Simulation summary

* L12 Pt3Fe (space group Pm-3m, No. 221), -0.8% biaxial strain in the (001) plane: HSE06 (remark: not the ground state) density of states within about 0.2 eV of the Fermi level 0.342 states/eV per atom, spin polarisation near the Fermi level -19.38 %, largest spin moment on one atom 3.847 μB, energy relative to the unstrained cell 2.018 meV/atom, mean in-plane stress, positive in tension -2.590 GPa; vs observed: unstrained Pt3Fe (Pm-3m): ordered moment 3.3 μB (for Fe, neutron diffraction)